DFT results

* Mo$_{2}$RhNiAl$_{4}$ (R-3m, No. 166), external pressure of 12 GPa: DFT-PBEsol density of states within about 0.2 eV of the Fermi level 1.058 states/eV per atom
* AgCuS (Cmcm), +0.75% biaxial strain in the (100) plane: DFT-PBEsol lattice constant a 3.869 Å, lattice constant b 6.764 Å, lattice constant c 8.107 Å, density 6.370 g/cm³, mean distance to the nearest neighbour 2.298 Å, shortest distance from Ag to its first shell of neighbours 2.416 Å; vs expt.: AgCuS (Cmcm): a = 4.06, b = 6.66, c = 7.99 Å (diffraction, on the paper's own axes); unstrained AgCuS (stromeyerite, Cmcm): density 6.26 g/cm³ (calculated from X-ray cell)
* B1 RbCl: GW (G₀W₀@PBE) calculated smallest direct gap 7.843 eV; vs expt.: band gap 8.3 eV
* skutterudite IrP$_{3}$: DFT-r2SCAN volume 16.3 Å³ per atom